Q: What does r²SCAN+rVV10 give for the silver tantalum sulfide Ag₃TaS₄ [P4̄3m]?
A: The volume is 27 Å³ per atom.

Task: estimate the a learned potential, on slabs that it relaxed and DFT didn't result for Ba2Pt2BCl2 [I4/mmm].
Answer: mean surface energy of the equilibrium shape, from slabs that a learned potential relaxed and DFT didn't 0.52 J/m², share of the equilibrium shape on its main form of face, from slabs that a learned potential relaxed and DFT didn't 55 %, flatness of the equilibrium shape, from slabs that a learned potential relaxed and DFT didn't 2.97, elongation of the equilibrium shape, from slabs that a learned potential relaxed and DFT didn't 1 and sphericity of the equilibrium shape, from slabs that a learned potential relaxed and DFT didn't 0.78

Q: What does VASP (PBE) give for a 10-µm 4H-GaN drift region doped at 1×10^16 cm^-3?
A: The breakdown voltage is 1220 V, the log10 of the tunnelling current at breakdown is 0.169 A/cm², the electrons' drift velocity at breakdown is 0.958 10⁷ cm/s and the holes' ionisation threshold is 2.98 eV.

Task: estimate the DFT-r2SCAN result for beta-GaAlO₃.
Answer: magnetic moment 0.0 μB per atom

Task: estimate the DFT-HSE06 result for the rubidium palladium arsenide Rb₂PdAs₂ [Cmcm].
Answer: computed least direct gap 1.78 eV

Task: estimate the DFT-HSE06 result for SrPdCl4 [I4/mcm].
Answer: computed least direct gap 2.62 eV

Task: estimate the DFT code (PBEsol) result for AlN: AlN with 1 Sc and 2 H added, and 1 Al removed, in charge state +2, structure 074b87.
Answer: energy from the start -0.27 eV

Q: What does our DFT code (PBEsol) give for Si: the Si(001) surface with 2 B, 1 P and 2 H added, and 2 Si removed, structure ce6961?
A: The energy from the start is -3.40 eV.

As measured, BaTeO3 (P21/m) has an optical gap of 3.8 eV (from a Tauc plot for direct transitions, at an unstated temperature, by diffuse reflectance, on a powder).
Task: estimate the DD-RSH-CAM result for BaTeO₃ [P2₁/m].
Answer: computed band gap by DD-RSH-CAM 4.71 eV

Q: What does r²SCAN+D4 give for TaCu₃Po₂Te₂ [Cmm2]?
A: The density is 8.09 g/cm³ and the energy above competing phases is 4 meV/atom.

Q: What does DFT-PBE give for TaW [P4/nmm]?
A: The volume is 17 Å³ per atom.

Q: What does DFT-r2SCAN give for Rh2SnSbP2 [P21]?
A: The formation energy is -0.6 eV per atom.

Task: estimate the VASP (PBEsol, Makov-Payne) result for threefold O beside Sn and Nb in HfO2 at Δμ(O) = −3 eV (remark: Fermi level 2 eV below the conduction edge).
Answer: formation energy -0.0938 eV

Q: What does r²SCAN+rVV10 give for the (100) surface of InPS4 [I-4]?
A: The semilocal ionisation energy is 6.71 eV and the semilocal electron affinity is 3.90 eV.

Measurements on NiZn (P4/mmm) find a volume of 12.19 Å³/atom (diffraction).
Q: What does DFT-PBE give for L10 NiZn [P4/mmm]?
A: The volume is 12 Å³ per atom.

Q: What does DFT-PBE give for Zr2PdH2 [I4/mmm]?
A: The formation energy is -0.6 eV per atom.

Task: estimate the Quantum ESPRESSO (PBE, charged gate) result for H|Si3|F at −1% strain with 15×10¹² holes per cm².
Answer: Stark shift of the gap -52 meV and capacitance-equivalent thickness 1.76 nm

Task: estimate the r²SCAN+rVV10 result for HfAsS4 [Pm].
Answer: magnetic moment 0.0 μB per atom

Task: estimate the VASP (PBEsol) result for MoS2, doped with 10^20.6 cm⁻³ Nb, grown at 900 °C with anion share 0.8.
Answer: log10 of the holes per cm³ 20.60, acceptor level 0.0980 eV and supersaturation -0.169 eV

Task: estimate the DFT-HSE06 result for the sodium mercury sulfide Na₂Hg₃S₄ [Pbca].
Answer: computed band gap 2.2 eV

Task: estimate the r²SCAN+rVV10 result for Pd₂Pt₇Sb₂Te₆ [Cm].
Answer: volume 22 Å³ per atom

Task: estimate the DFT-HSE06 result for LiTm₂AsS₂ [P6₃/mmc].
Answer: density 6.31 g/cm³

Q: What does r²SCAN+D4 give for BiZnO₂Cl [P4/nmm]?
A: The formation energy is -1.2 eV per atom.

Task: estimate the r²SCAN+rVV10 result for the rhodium titanium telluride Rh₃TiTe₆ [C2/m].
Answer: formation energy -0.6 eV per atom

Task: estimate the DFT-r2SCAN result for the yttrium thorium phosphide Y₃ThP₄ [I4/mmm].
Answer: volume 24 Å³ per atom

Task: estimate the DFT-r2SCAN result for BaCuB₂O₅ [C2].
Answer: formation energy -2.4 eV per atom

Q: What does DFT-r2SCAN give for the titanium mercury carbide Ti₃Hg₂C₂ [R3̄m]?
A: The magnetic moment is 0.0 μB per atom.

Task: estimate the DFT-PBE result for the lanthanum cobalt germanide LaCo₂Ge₂ [I4/mmm].
Answer: density 7.70 g/cm³, energy above competing phases -39 meV/atom, cohesive energy 4.93 eV/atom and states at Fermi level 0.73 per eV per atom

Q: What does r²SCAN+rVV10 give for Ba₃AsO [Pnma]?
A: The formation energy is -1.7 eV per atom.

Task: estimate the r²SCAN+rVV10 result for Sc₂GeBr₂ [R3̄m].
Answer: barrier to sliding 1.21 meV/Å²

Task: estimate the r²SCAN+rVV10 result for spinel CdIn₂O₄ [Fd3̄m].
Answer: formation energy -1.7 eV per atom

Q: What does Quantum ESPRESSO (PBE) give for a 20 µm, 4×10¹⁵ cm⁻³ doped 2H-Al₂AsP drift layer?
A: The breakdown voltage is 312 V, the field at which electrons ionise 10⁴ times per cm is 0.590 MV/cm and the holes' ionisation threshold is 2.70 eV.